BLYP predicts that monoclinic BaSi₄O₉ in C2, No. 5 (remark: doubtful) has a hole conductivity effective mass (directional harmonic mean) of 2.207 m_e.
r²SCAN gives tetragonal ordered Hf₃Zr₀.₅Ti₀.₅P in P4/mmm, No. 123 a net magnetization of 0.19 Bohr magnetons per atom.
PET-OMat-S (machine-learned potential) gives MgCo2AsP in Cm a bulk modulus K of 123 GPa.
r²SCAN gives cubic MgNi₂Ga in Fm3̄m, No. 225 an E_form of -0.30 eV/atom.
mBEEF gives monoclinic NiAgBr₆ in C2/m, No. 12 a D(E) averaged from about 0.2 eV below to about 0.2 eV above EF of 0.543 states/eV per atom.
HSE06 predicts that tetragonal ordered In₀.₆Ga₀.₄Sb in I4̄m2, No. 119 has a computed Eg (direct) of 0.276 eV.
PBEsol gives KSbF6 in R-3 (remark: doubtful; without LO-TO splitting) a highest-frequency Γ mode without LO–TO splitting of 615 1/cm.
PBEsol predicts that WMnAs in P4/nmm (remark: not the ground state) has an E_form of 0.13 eV/atom.
HSE06 predicts that monoclinic Al₅Te₆ in C2/m, No. 12 (on the lattice of In5Te6) has a D(E) averaged from about 0.4 eV below to about 0.4 eV above EF of 0.245 states/eV per atom.
MACE-MPA-0 (machine-learned potential) gives tetragonal MgBeSi₂As₄ in I4̄, No. 82 a mean atomic volume of 21.8 A^3/atom.
PBEsol predicts that tetragonal KV₂S₂O in P4/mmm, No. 123 (+1.6% biaxial strain in the (001) plane, other dimensions held) has a ⟨dNN⟩ of 2.377 Å, a minimum first-shell distance around K of 3.362 Å and a d_max from K to its first coordination shell of 3.966 Å.
PET-MAD-S 1.6 (machine-learned potential) predicts that tetragonal CdSiN₂ in I4̄2d, No. 122 (-1.2% biaxial strain in the (001) plane) has a mean atomic volume of 11.7 A^3/atom.
optB86b-vdW gives orthorhombic carbon dioxide (CO₂) in Cmce, No. 64 (at 0.5 GPa) an average electron effective mass of 0.74 m_e.
PBEsol gives orthorhombic Zr₃Co₃Zn₂Hg in Amm2, No. 38 (-1.5% biaxial strain in the (001) plane) a net magnetization of 0.04 Bohr magnetons per atom.
SevenNet-0 (machine-learned potential) predicts that Lu2CuN3 in Immm has an E_form of -1.00 eV/atom.
PBEsol predicts that tetragonal Hf₂OsPdP₂ in P4̄m2, No. 115 has a mean atomic volume of 17.5 A^3/atom.
MACE-MPA-0 (machine-learned potential) predicts that cubic Sr₂FeCrSe₆ in Fm3̄m, No. 225 has a mean atomic volume of 24.1 A^3/atom.
DD-r2SCANH gives trigonal InSiS₃ in P3̄1m, No. 162 (+2% uniaxial strain along [1-100]) a computed Eg (direct) of 3.229 eV.
HSE06 gives Nb5Au in C2/m (remark: doubtful: it includes the strain energy of another functional's geometry) an E_form of -0.06 eV/atom.
PBEsol gives rhombohedral Nb₄W₂CoAl in R3̄m, No. 166 a mean atomic volume of 16.0 A^3/atom.
r²SCAN gives Heusler LuNi2Sn in Fm-3m a theoretical density of 10.70 g/cm³, a ⟨dNN⟩ of 2.746 Å, a lattice constant a of 6.342 Å and a mean distance between the lutetium site and the 8 closest atoms of 2.746 Å. Experiment gives it a = 6.345 Å (diffraction).
HSE06 predicts that K2CdSnI6 in R3 has an average electron effective mass of 0.35 m_e.
PBEsol+D3(BJ) predicts that Sb2Te2Se in Immm has an E_form of -0.09 eV/atom.
HSE06 predicts that cubic Cd₃In in Pm3̄m, No. 221 has a computed band gap of 0.00 eV.